Calculated properties

Q: What does DFT (PBE) give for substitutional indium on the silicon site in a sheet of Cr$_{2}$GeSe$_{6}$Si (on 1 of 4 sublattice sites)?
A: The unit-cell edge length a is 6.377 Å, the z$_{max}$ − z$_{min}$ of the atomic positions is 3.411 Å, the average nearest-neighbor distance at the 4-coordinate dopant site is 2.602 Å and the relative variation of the area per atom is 1.782 %.

Q: What does DFT (PBEsol) give for PtSi$_{2}$Zr (Pmn2$_{1}$)?
A: The unit-cell edge length a is 4.065 Å, the lattice parameter b is 5.748 Å, the unit-cell edge length c is 5.292 Å, the density ρ is 9.197 g/cc, the mean nearest-neighbour distance is 2.572 Å and the shortest interatomic distance d$_{min}$ is 2.504 Å.

Task: estimate the DFT (PBE) result for Al$_{2}$GaInO$_{6}$ (Cm).
Answer: unit-cell edge length a 12.49 Å, lattice parameter b 3.084 Å, unit-cell edge length c 5.959 Å, density ρ 4.975 g/cc, mean nearest-neighbour distance 1.873 Å and angle between the a and c axes of the conventional cell 103.5 degrees

Task: estimate the DFT (PBEsol) result for Cs$_{2}$Te (Pnma).
Answer: unit-cell edge length a 9.276 Å, lattice parameter b 5.723 Å, unit-cell edge length c 11.40 Å, density ρ 4.318 g/cc, mean nearest-neighbour distance 3.740 Å and shortest interatomic distance d$_{min}$ 3.679 Å
In the lab, it shows a = 9.512, b = 5.838, c = 11.748 Å (on the paper's own axes) and a density of 4.3 g/cm³ (pycnometric).

Task: estimate the DFT (PBEsol) result for LaRbS₂ (R-3m, rhombohedral).
Answer: unit-cell edge length a 4.267 Å and unit-cell edge length c 22.62 Å
As measured, LaRbS2 (R-3m) has a = 4.296 Å (X-ray diffraction).

Q: What does DFT (PBEsol) give for AsLiMn (P4/nmm) (remark: not the ground state)?
A: The unit-cell edge length a is 3.824 Å and the unit-cell edge length c is 6.137 Å.

Task: estimate the DFT (PBEsol) result for substitutional lead on the tin site (site 1 of 3) in Au$_{2}$CuSn$_{3}$ (P$\bar{3}$m1) (on 1 of 18 sublattice sites).
Answer: unit-cell edge length a 4.274 Å, unit-cell edge length c 16.05 Å, average nearest-neighbor distance at the 6-coordinate dopant site 2.856 Å and relative change in volume per atom 0.553 %

Task: estimate the DFT (PBE) result for CuPt-ordered GaAs$_{0.5}$Sb$_{0.5}$ (R3m).
Answer: unit-cell edge length a 4.235 Å and unit-cell edge length c 20.76 Å

Q: What does DFT (PBE) give for In substituting for Ga in GaAl2N3 (Cmc21) (1 in 4)?
A: The unit-cell edge length a is 3.185 Å, the lattice parameter b is 16.59 Å, the unit-cell edge length c is 5.138 Å, the average nearest-neighbor distance at the 4-coordinate dopant site is 2.116 Å and the relative change in volume per atom is 2.814 %.

Q: What does DFT (PBEsol) give for Au substituting for Pd in LiPdGa2 (Fm-3m) (1 in 8)?
A: The unit-cell edge length a is 6.121 Å, the average nearest-neighbor distance at the 8-coordinate dopant site is 2.716 Å and the relative change in volume per atom is 1.212 %.

Task: estimate the r2SCAN meta-GGA result for substitutional hafnium on the scandium site (site 1 of 2) in ordered Sc$_{0.8}$In$_{0.2}$N (R$\bar{3}$m) (with 25% hafnium).
Answer: unit-cell edge length a 3.214 Å, unit-cell edge length c 39.22 Å, average nearest-neighbor distance at the 6-coordinate dopant site 2.244 Å and relative change in volume per atom -0.134 %

Q: What does DFT-LDA give for AlAsIn$_{5}$Sb$_{5}$ (P1)?
A: The unit-cell edge length a is 4.479 Å, the lattice parameter b is 8.962 Å, the unit-cell edge length c is 10.02 Å, the density ρ is 5.592 g/cc, the mean nearest-neighbour distance is 2.694 Å and the average distance from As to its 4 nearest neighbors is 2.658 Å.

Task: estimate the r2SCAN meta-GGA result for substitutional gallium on the germanium site (site 1 of 2) in ordered TiGe$_{0.5}$Si$_{1.5}$ (P2) (on 1 of 6 sublattice sites).
Answer: unit-cell edge length a 4.838 Å, lattice parameter b 8.329 Å, unit-cell edge length c 4.934 Å, average nearest-neighbor distance at the 10-coordinate dopant site 2.705 Å and relative change in volume per atom 0.149 %

Task: estimate the DFT (PBEsol) result for P substituting for C in a sheet of C (1 in 32).
Answer: unit-cell edge length a 2.474 Å, z$_{max}$ − z$_{min}$ of the atomic positions 1.260 Å, average nearest-neighbor distance at the 3-coordinate dopant site 1.752 Å and relative variation of the area per atom 1.043 %

Q: What does DFT (PBE) give for Pb$_{2}$S$_{3}$Sn (P2$_{1}$/m)?
A: The unit-cell edge length a is 7.310 Å, the lattice parameter b is 4.208 Å, the unit-cell edge length c is 10.32 Å, the density ρ is 6.583 g/cc, the mean nearest-neighbour distance is 2.890 Å and the angle between the a and c axes of the conventional cell is 90.18 degrees.

Q: What does DFT (PBE) give for substitutional phosphorus on the nitrogen site in anti-NiAs-type NNb (with 5.56% phosphorus)?
A: The unit-cell edge length a is 3.012 Å, the unit-cell edge length c is 5.606 Å, the average nearest-neighbor distance at the 6-coordinate dopant site is 2.354 Å and the relative change in volume per atom is 2.801 %.

Task: estimate the DFT-LDA result for substitutional arsenic on the silicon site in C11b Si$_{2}$W (on 1 of 18 sublattice sites).
Answer: unit-cell edge length a 3.196 Å, unit-cell edge length c 7.804 Å, average nearest-neighbor distance at the 10-coordinate dopant site 2.632 Å and relative change in volume per atom 0.886 %

Q: What does r2SCAN meta-GGA give for substitutional arsenic on the selenium site in B1 PbSe (on 1 of 16 sublattice sites)?
A: The unit-cell edge length a is 6.156 Å, the average nearest-neighbor distance at the 6-coordinate dopant site is 2.992 Å and the relative change in volume per atom is -1.250 %.

Task: estimate the DFT (PBEsol) result for AlBP$_{2}$ (R3m).
Answer: unit-cell edge length a 3.507 Å and unit-cell edge length c 17.87 Å

Q: What does DFT (PBEsol) give for substitutional titanium on the zirconium site in rock-salt NZr (on 1 of 16 sublattice sites)?
A: The unit-cell edge length a is 4.537 Å, the average nearest-neighbor distance at the 6-coordinate dopant site is 2.223 Å and the relative change in volume per atom is -1.151 %.

Q: What does DFT (PBEsol) give for rock-salt SrTe (Fm-3m)?
A: The unit-cell edge length a is 6.609 Å, the density ρ is 4.953 g/cc, the mean nearest-neighbour distance is 3.304 Å and the shortest interatomic distance d$_{min}$ is 3.304 Å.
When it is measured, a = 6.659 Å (powder, X-ray diffraction) and the density is 4.83 g/cm³ (rock-salt).

Q: What does DFT (PBEsol) give for CaO$_{6}$Zn$_{5}$ (P3m1)?
A: The unit-cell edge length a is 3.303 Å and the unit-cell edge length c is 15.97 Å.

Q: What does DFT (PBE) give for Pb$_{4}$S$_{2}$SeTe (P2/m)?
A: The unit-cell edge length a is 7.596 Å, the lattice parameter b is 4.385 Å, the unit-cell edge length c is 7.599 Å, the density ρ is 7.651 g/cc, the mean nearest-neighbour distance is 3.051 Å and the angle between the a and c axes of the conventional cell is 109.5 degrees.

Task: estimate the r2SCAN meta-GGA result for Ge7Si5 (C2).
Answer: unit-cell edge length a 12.45 Å, lattice parameter b 5.566 Å, unit-cell edge length c 7.872 Å and angle between the a and c axes of the conventional cell 108.4 degrees

Task: estimate the PBE+D3(BJ) result for tolbachite (Cl$_{2}$Cu).
Answer: unit-cell edge length a 6.836 Å, lattice parameter b 3.316 Å, unit-cell edge length c 6.538 Å, density ρ 3.456 g/cc, mean nearest-neighbour distance 2.284 Å and angle between the a and c axes of the conventional cell 119.3 degrees
Experimentally, it has a = 6.799, b = 3.294, c = 6.772 Å (monoclinic layered, 2.55 K, neutron powder diffraction, on the paper's own axes) and a density of 3.4 g/cm³ (monoclinic, 298 K).

Q: What does DFT (PBEsol) give for substitutional arsenic on the selenium site in a sheet of ordered AlSe$_{0.5}$S$_{0.5}$ (on 1 of 9 sublattice sites)?
A: The unit-cell edge length a is 3.643 Å, the z$_{max}$ − z$_{min}$ of the atomic positions is 4.908 Å, the average nearest-neighbor distance at the 3-coordinate dopant site is 2.386 Å and the relative variation of the area per atom is 0.803 %.

Q: What does DFT (PBEsol) give for La2Al3In (Pmm2)?
A: The unit-cell edge length a is 3.823 Å, the lattice parameter b is 4.692 Å and the unit-cell edge length c is 8.145 Å.

Q: What does DFT (PBE) give for ordered Zr$_{1.5}$Ti$_{0.5}$N (Amm2)?
A: The unit-cell edge length a is 3.241 Å, the lattice parameter b is 7.678 Å, the unit-cell edge length c is 7.350 Å, the density ρ is 6.347 g/cc, the mean nearest-neighbour distance is 2.190 Å and the shortest interatomic distance d$_{min}$ is 2.110 Å.

Q: What does DFT (PBEsol) give for Ga substituting for Ni in ZnNi3O4 (R-3m) (1 in 12)?
A: The unit-cell edge length a is 5.903 Å, the unit-cell edge length c is 7.209 Å, the average nearest-neighbor distance at the 6-coordinate dopant site is 2.016 Å and the relative change in volume per atom is 1.100 %.

Q: What does DFT (PBEsol) give for substitutional carbon on the germanium site (next to 4 Si) in Ge$_{3}$Si$_{2}$Sn (I$\bar{4}$m2) (with 3.7% carbon)?
A: The unit-cell edge length a is 4.013 Å, the unit-cell edge length c is 17.16 Å, the average nearest-neighbor distance at the 4-coordinate dopant site is 2.045 Å and the relative change in volume per atom is -2.334 %.

Q: What does DFT (PBEsol) give for open-framework Si (Si24)?
A: The unit-cell edge length a is 3.825 Å, the lattice parameter b is 10.70 Å and the unit-cell edge length c is 12.65 Å.
As measured, it has a = 3.818, b = 10.692, c = 12.637 Å (powder X-ray diffraction, on the paper's own axes).

Task: estimate the PBE+D3(BJ) result for substitutional antimony on the selenium site (site 5 of 5) in Bi$_{2}$CuLaSe$_{5}$ (P3m1) (on 1 of 20 sublattice sites).
Answer: unit-cell edge length a 4.186 Å, unit-cell edge length c 15.91 Å, average nearest-neighbor distance at the 3-coordinate dopant site 2.996 Å and relative change in volume per atom -0.078 %